{"formula": "rock-salt sodium fluoride", "sg": "Fm-3m, #225", "lab value": "Poisson's ratio 0.24, longitudinal speed of sound 5.663 km/s (NaCl structure, polycrystal, derived from elastic constants and density, VRH average), transverse speed of sound 3.33 km/s (isotropic speed), Debye temperature 492 K (NaCl structure, 298 K, from elastic constants)", "xc": "optB88-vdW", "Poisson's ratio (Hill)": 0.219, "vL (polycrystal) [km s⁻¹]": 5.856, "speed of sound (shear waves, polycrystal) [km s⁻¹]": 3.511, "Debye temperature (elastic) [K]": 496.7}
{"formula": "LiTe2O6", "sg": "Fd-3m, #227", "xc": "SevenNet-0 (machine-learned potential)", "formation energy from the elements [eV per atom]": -1.02}
{"formula": "SnCdO2", "sg": "P4mm, #99", "xc": "HSE06@PBE", "calculated smallest direct gap [eV]": 1.475}
{"formula": "gamma-titanium monohydride", "sg": "P4_2/mmc, #131", "case": "biaxially strained by -2.4% in the (001) plane", "xc": "MACE-MPA-0 (machine-learned potential)", "remark": "without LO-TO splitting", "highest Γ-point phonon frequency [cm⁻¹]": 1466}
{"formula": "AlScIn2O6", "sg": "P4/mmm, #123", "xc": "DFT-PBE", "atomic volume [Å³ per atom]": 11.9}
{"formula": "TaWReP3", "sg": "Cm", "xc": "WC", "density of electronic states g(E) within roughly 0.2 eV on either side of the Fermi level [states/eV per atom]": 0.407}
{"formula": "scandium aluminate (ScAlO3)", "sg": "R3m, #160", "xc": "DFT-HSE06", "calculated smallest direct gap [eV]": 6.066}
{"formula": "Pb2SeTe", "sg": "P3m1", "case": "on the lattice of Hg2SeTe", "xc": "vdW-DF-C09", "remark": "without LO-TO splitting", "highest Γ-point phonon frequency [cm⁻¹]": 140}